Calculated properties

formula, space group, case, theory, remark, highest zone-center phonon [cm⁻¹], experiment
rock-salt BaS, Fm-3m, pressure: 3 GPa, PBEsol, without LO-TO splitting, 166, BaS (Fm-3m) at ambient pressure: highest zone-centre phonon = 150 cm⁻¹ (infrared reflection TO mode)